Computed values

## Sc₂InAl₂N₅ in R3̄m, #166, (0001) in-plane biaxial strain of -3.6%
r²SCAN results
volume: 10 Å³ per atom

## Cd₃HgSSe₃ in Pm, #6
HSE results
volume: 28 Å³ per atom

## ScAlCO in P6₃mc, #186
GGA-PBEsol results
volume: 12 Å³ per atom
experiment: ScAlCO (R-3m): volume = 11.55 Å³/atom (293 K, diffraction)

## Ba2YO4 in I4/mmm
vdW-DF2 results
volume: 20 Å³ per atom

## Sn₆CSi₃ in R3m, #160
r²SCAN results
remark: doubtful: this method may have relaxed the cell to another structure than the given one
volume: 27 Å³ per atom

## ZnO in R3m
rigid-ion Morse (force field) results
volume: 12 Å³ per atom
experiment: ZnO (P63mc): volume = 11.80 Å³/atom (diffraction)

## SrCa₂LaRh in P4/mmm, #123
LDA results
volume: 34 Å³ per atom

## SrCoO₆Br in P312, #149, under uniaxial strain of -1% in the [0001] direction
r²SCAN results
volume: 12 Å³ per atom